First-principles data

DFT (PBEsol) run on NiCo2Pt6Mg3 in C2/m finished: bulk modulus K = 185 GPa
PET-OMat-S+D3(BJ) (machine-learned potential) run on WMo2S4Te2 in Cm, +2% uniaxial strain along [010], other dimensions held finished: lowest zone-centre optic mode frequency (negative when imaginary) = 85.69 cm⁻¹
r²SCAN+rVV10 run on Al4Si4TeS3 in Pm finished: density = 2.659 g/cc, ⟨d_NN⟩ = 2.359 Å, lattice parameter along the a axis = 6.518 Å, unit-cell parameter b = 3.780 Å, length of lattice vector c = 11.46 Å, cell angle beta (conventional cell) = 100.9 deg
DFT (PBEsol) run on BeGeSb2 in I-42d (remark: without LO-TO splitting) finished: highest phonon wavenumber at q = 0 (without LO–TO splitting) = 502 cm⁻¹
HISS run on Sn2Mn2Ba in I4/mmm finished: calculated electronic band gap = 0.0 eV
HSE06 hybrid DFT run on ZnBaSi in P-6m2 (remark: without LO-TO splitting) finished: highest phonon wavenumber at q = 0 (without LO–TO splitting) = 260 cm⁻¹
PBEsol+D3(BJ) run on Ag2Ba2SeTeF2 in P4mm finished: harmonic mean of the directional hole effective masses = 0.475 mₑ
HSE06 hybrid DFT run on BaPdHgIn in R3m finished: E_f = -0.6 eV atom⁻¹
SevenNet-l3i5 (machine-learned potential) run on Ir3Sc4 in R-3m finished: bulk modulus K = 114 GPa
HSE06+D3(BJ) run on YSc3S6 in Cm finished: average volume per atom = 21 Å³ per atom
HSE06 hybrid DFT run on AlCuPt in Imm2 finished: E_f = -0.7 eV atom⁻¹
HSE06+D3 run on HfS2BrCl in P1 finished: density = 4.671 g/cc, ⟨d_NN⟩ = 2.372 Å, lattice parameter along the a axis = 6.517 Å, unit-cell parameter b = 6.757 Å, length of lattice vector c = 7.308 Å, average distance from Br to its 2 nearest neighbors = 2.715 Å
HSE12s run on Al4Ga3InLa2 in Amm2, under uniaxial strain of -1.6% in the [001] direction finished: density of states N(E) averaged over approximately E_F ± 0.2 eV = 0.453 states/eV per atom, energy difference ΔE with respect to the unstrained lattice = 1.454 meV per atom, stress along the uniaxial loading direction (positive for tension) = -1.251 GPa
MACE-MPA-0 (machine-learned potential) run on MgZnS2 in I-42d finished: average volume per atom = 22 Å³ per atom
rVV10 run on Bi2Se2IBr in Pm finished: average electron effective mass = 0.21 mₑ
PET-MAD-S 1.6 (machine-learned potential) run on Hg3PbS2Te2 in R3m finished: E_f = -0.2 eV atom⁻¹
r2SCAN meta-GGA run on GeSi3C4 in P-4m2, -3% uniaxial strain along [001] finished: average lateral strain = 0.797 %
HSE06 hybrid DFT run on lithium metathiogermanate (Li2GeS3) in Cc finished: E_f = -1.0 eV atom⁻¹
HSE06+D3(BJ) run on selenium dioxide (SeO2) in P42/mbc finished: average volume per atom = 14 Å³ per atom; vs measured: volume = 14.65 Å³/atom (173 K, diffraction)
DFT (PBEsol) run on PbHg3ZnS5 in R3m finished: average volume per atom = 26 Å³ per atom
r2SCAN meta-GGA run on Zn3HgTe4 in R3m (remark: without LO-TO splitting) finished: highest phonon wavenumber at q = 0 (without LO–TO splitting) = 191 cm⁻¹
AM05 run on Pd5Mg in Cmmm, (001) in-plane biaxial strain of +1.2% finished: calculated electronic band gap = 0.0 eV
SevenNet-l3i5 (machine-learned potential) run on PtPd3Sc2 in R-3m finished: E_f = -0.8 eV atom⁻¹
PET-OMat-S (machine-learned potential) run on Al3Ni5 in Cmmm, (100) in-plane biaxial strain of +2% finished: average volume per atom = 12 Å³ per atom